YScBN3 [P3m1]
functional: PET-MAD-S 1.6 (machine-learned potential)
atomic volume: 10.5 Å^3/atom

FeBiGaO4 [Imma, #74]
functional: r2SCAN meta-GGA
maximum spin magnetic moment on a single atom: 3.650 μB

ScAsSe2Te, isolated sheet
functional: DFT (PBEsol)
computed bandgap energy: 0.28 eV

PbGe3SSe3 [R3m]
functional: SevenNet-0 (machine-learned potential)
remark: doubtful: it relaxed to a cell whose proportions differ from the given one's by over 8%
ΔH_f: -0.28 eV/atom

ZrSn3S8, sheet, +1.5% uniaxial strain in its plane, at right angles to a shortest lattice vector, other dimensions held
functional: DFT-LDA
remark: doubtful: the differences between the cells may be largely numerical noise or rounding
electron effective mass: 0.37 m₀

Ta3V2N5 [Amm2, #38]
functional: MACE-MPA-0 (machine-learned potential)
atomic volume: 10.1 Å^3/atom

MoP [P63/mmc], +3% biaxial strain in the (0001) plane, other dimensions held
functional: DFT (PBEsol)
frequency of the lowest Γ-point optical mode (negative values denote imaginary frequencies): 163.6 cm-1

Cd4HgZnS6 [Cm, #8], at 2 GPa
functional: DFT (PBE)
atomic volume: 24.3 Å^3/atom

Zr2SSe3 [P3m1]
functional: GFN1-xTB (tight binding)
remark: doubtful: it relaxed to a cell whose proportions differ from the given one's by over 8%; without LO-TO splitting
highest-frequency Γ mode without LO–TO splitting: 283 cm-1

InGaP2 [R3m], -2% biaxial strain in the (0001) plane
functional: DFT (PBE)
computed direct band gap: 0.661 eV
measured: unstrained Ga0.5In0.5P (alloy, F-43m): band gap = 1.98 eV

V2WMoS8 [P3m1, #156]
functional: PBE+D3(BJ)
density of states N(E) averaged over approximately E_F ± 0.4 eV: 0.265 states/eV per atom
near-E_F spin polarization: -19.08 %
maximum spin magnetic moment on a single atom: 0.713 μB

Ga2AlBN4 [Pm, #6]
functional: r2SCAN meta-GGA
remark: doubtful
hole effective mass m_h* harmonically averaged over directions: 0.572 m₀

SnHfO3 [Pm-3m, #221], at 12 GPa
functional: DFT (PBEsol)
computed direct band gap: 1.651 eV

CuAu-ordered Ga0.5Al0.5As [P-4m2, #115]
functional: GW (G0W0@PBE)
computed direct band gap: 1.947 eV

MgSnO2 [Pmm2, #25], Pmm2 order with 67% unlike pairs
functional: r2SCAN+D3(BJ)
atomic volume: 16.5 Å^3/atom

B1 yttrium monoselenide, -3% biaxial strain in the (001) plane, other dimensions held
functional: DFT (PBE)
frequency of the lowest Γ-point optical mode (negative values denote imaginary frequencies): 195.1 cm-1

ZrTiSe4 [P-4m2]
functional: MACE-MPA-0 (machine-learned potential)
atomic volume: 22.7 Å^3/atom
measured: ZrTiSe4 (P2/m): volume = 23.13 Å³/atom (diffraction)

ordered Al0.75In0.25P [Amm2, #38], +2.25% uniaxial strain along [100], other dimensions held
functional: DFT (PBE)
remark: without LO-TO splitting
highest-frequency Γ mode without LO–TO splitting: 414 cm-1

ordered Hf0.5Zr0.5N [P-6m2, #187], +3.6% uniaxial strain along [0001]
functional: DFT (PBE)
average lateral strain: -0.630 %

Hf2TiNbO8 [P1, #1]
functional: DFT (PBEsol)
density: 8.060 g/cm³
average nearest-neighbor distance: 2.027 Å
length of lattice vector a: 4.994 Å
lattice constant b: 5.079 Å
lattice constant c: 5.166 Å
average distance from the Nb site to its 7 nearest neighbors: 2.073 Å

BaSn3O4 [Cm, #8]
functional: HSE06@PBE
computed direct band gap: 1.492 eV

sodium cobalt oxide (NaCoO2) [C2/m, #12]
functional: DFT (PBE)
computed bandgap energy: 0.00 eV

ordered PbS0.5Te0.5 [R-3m, #166]
functional: PET-OMAD-S (machine-learned potential)
atomic volume: 29.4 Å^3/atom

Ba5Cr2Al3Sn [P-6m2, #187]
functional: DFT (PBE)
atomic volume: 33.7 Å^3/atom

Hg3CdS2Te2 [P4/mmm], at 6 GPa
functional: DFT-LDA
atomic volume: 22.0 Å^3/atom

InSc3O6 [Pm, #6], at 8 GPa
functional: r2SCAN meta-GGA
largest O–ligand distance in the first coordination shell: 2.266 Å
volumetric strain: -4.290 %

Sr2ZrSnO6 [Fm-3m, #225]
functional: revTPSS
remark: doubtful: it includes the strain energy of another functional's geometry
ΔH_f: -2.84 eV/atom

Lu2FeB4 [Ibam]
functional: DFT (PBE)
ΔH_f: 0.01 eV/atom

BiVSe4 [Cmcm, #63]
functional: HSEsol
computed bandgap energy: 0.45 eV

FeCoPd [P3m1, #156]
functional: r2SCAN meta-GGA
magnetization M: 1.70 μB/atom

Ni3Ag3Al2 [R3m, #160], at 20 GPa
functional: r2SCAN meta-GGA
density of states N(E) averaged over approximately E_F ± 0.2 eV: 0.448 states/eV per atom

Ga4Te2SeS [P3m1, #156], -2.4% biaxial strain in the (0001) plane
functional: PBE+D3(BJ)
lattice strain perpendicular to the (0001) planes: 1.769 %